Simulation summary

| compound | symmetry | system | functional | remark | result | measured |
|---|---|---|---|---|---|---|
| AlC2V | R3m | point defect H_i (q = 0), 28-atom supercell | DFT-PBEsol | - | greatest distance moved by any host atom 0.169 Å | - |
| ordered In0.6Ga0.4P0.2As0.8 | Cm | - | DFT-PBEsol | - | lattice parameter along the a axis 7.202 Å; lattice parameter b 4.158 Å; lattice constant c 17.17 Å | - |
| BiSbTe3 | Immm | - | MACE-MPA-0 (machine-learned potential) | doubtful: it relaxed to a cell whose proportions differ from the given one's by over 8% | shear modulus (VRH average) 8.80 GPa; modulus of elasticity (Hill average) 24.47 GPa | - |
| rhombohedral BiFeO3 | R3c | point defect Co_Fe, site fraction 1/6 | DFT-PBE | doubtful | energy of substitution 1.24 eV | - |
| ordered IrPtGe0.5Si1.5 | Pm | point defect As_Si (site 2 of 3), doped with 16.7% arsenic | DFT (LDA) | - | density of states within about 0.4 eV of the Fermi energy 0.215 states/eV per atom | - |
| ordered Mg0.75Zn0.25O | R-3m | (11-20) surface, d_slab = 4.5 Å | SevenNet-0 (machine-learned potential) | - | surface energy 2.13 J m-2 | - |
| antifluorite GeMg2 | - | (111) surface, d_slab = 7.3 Å | DFT-PBEsol | - | computed min. direct gap 0.777 eV | bulk GeMg2 (Fm-3m): smallest direct gap = 1.64 eV |
| ordered MoS0.5Se1.5 | P2/m | - | r2SCAN+D3(BJ) | - | mean layer spacing 6.434 Å | - |
| Sr2NiMoO6 | I4/m | N substituting for O (4-fold site), 16.7% N | DFT-PBE | - | total magnetization of the cell 1 μ_B; max. atomic spin moment ms 0.872 μ_B | - |
| Ta2Hf2CN3 | P-6m2 | Zr substituting for Hf, 1 in 8 | PET-MAD-S 1.6 (machine-learned potential) | - | energy of substitution -0.12 eV | - |
| rutile (O2Ti) | - | - | B3LYP | - | computed largest energy gap near the Fermi level 3.601 eV; computed electronic gap between occupied and empty levels 3.601 eV | band gap = 3.0 eV (rutile, bulk) |
| ordered Ga0.5Al0.5N | P3m1 | point defect Al_Ga (q = 0) (site 1 of 3), 48-site supercell, all Δμ = 0 relative to the elemental phases | DFT-PBE | - | energy of formation -1.91 eV | - |
| rhombohedral I3Sb | R-3 | - | PET-OMat-S+D3(BJ) (machine-learned potential) | - | V/N 40.4 Å3/atom | volume = 42.20 Å³/atom (diffraction) |
| SrPbTiSnO6 | F-43m | - | DFT-PBE | doubtful | mh* (harmonic average over directions) 1.352 m0 | - |
| ordered In0.75Al0.25As0.5P0.25Sb0.25 | Amm2 | - | DFT-PBE | - | ΔE_mix vs. Amm2 In3AlP3Sb and Amm2 In3AlAs3Sb 2.547 meV/atom | - |
| ordered Hg0.5Zn0.5S0.5Se0.5 | P3m1 | (11-20) surface, d_slab = 8.0 Å | DFT-PBEsol | - | computed min. direct gap 1.300 eV | - |
| FeB-type SiTi | - | (010) surface, d_slab = 5.4 Å | WC | - | vacuum work function 3.91 eV | - |
| IrPtSi2 | P21/m | As substituting for Si (6-fold site), 1 in 16 | SevenNet-0 (machine-learned potential) | - | energy of substitution 0.95 eV | - |
| InGaTe2 | R-3m | Pb substituting for In, 1 in 13 | DFT-PBEsol | - | density of states within about 0.4 eV of the Fermi energy 0.401 states/eV per atom | - |
| Al2Mg3N8Si3 | Pm | - | DFT-r2SCAN | doubtful: it includes the strain energy of another functional's geometry | formation energy per atom -1.33 eV/atom | - |
| ordered Hf0.5Ti0.5O2 | P21212 | - | DFT-r2SCAN | - | lattice parameter along the a axis 4.699 Å; lattice parameter b 5.081 Å; lattice constant c 5.624 Å | - |
| HInO2 | Pmn21 | - | revPBE | - | computed min. direct gap 2.200 eV | optical gap = 3.7 eV (at an unstated temperature, by diffuse reflectance, on a powder) |
| Ge2Si2TaTi | C2 | - | DFT (LDA) | - | density of states within about 0.2 eV of the Fermi energy 0.301 states/eV per atom | - |
| rock-salt ZnO | Fm-3m | (001) surface, 6.5 Å film | DFT-PBE | - | conduction band minimum below the vacuum level 4.53 eV | ZnO (P63mc): electron affinity = 4.2 eV (approximate value) |
| CdZnW2O8 | P2 | neutral O vacancy (site 2 of 4), 24-atom cell, from the pure elements | DFT-PBEsol | - | energy of formation 4.90 eV | - |
| Cd2HgS2Se | P3m1 | - | HSE06+D3(BJ) | - | computed largest energy gap near the Fermi level 0.853 eV; computed electronic gap between occupied and empty levels 0.853 eV | - |
| ordered Ga0.8Al0.2P | I-4m2 | - | PET-MAD-S 1.6 (machine-learned potential) | - | lowest Γ-point phonon frequency excluding acoustic modes (imaginary reported as negative) 77.42 1/cm | - |
| PtS2 | P-3m1 | two-dimensional (2D) nanosheet, number of layers: 1 | PBE+D3(BJ) | without LO-TO splitting | top zone-centre optical mode 330 1/cm | - |
| zinc-blende InP | - | (110) surface, d_slab = 8.3 Å | DFT-PBEsol | - | average nearest-neighbor distance 2.520 Å; geometric slab thickness excluding atomic radii 6.731 Å; minimum distance between any two atoms 2.510 Å | - |
| MnO4V | Cmmm | point defect Ti_V, doped with 25% titanium | DFT-PBEsol | - | lattice parameter along the a axis 6.305 Å; lattice parameter b 6.345 Å; lattice constant c 2.830 Å; ⟨dNN⟩ (dopant site, 6-fold coordination) 1.938 Å; volume change per atom 1.206 % | - |
| FLi2O2V | C2/m | (110) surface, d_slab = 7.9 Å | r2SCAN+D3(BJ) | - | computed Eg 0.65 eV | - |
| WPt3 | I4/mmm | (100) surface, 5.9 Å film | DFT-r2SCAN | - | density of states within about 0.2 eV of the Fermi energy 0.928 states/eV per atom | - |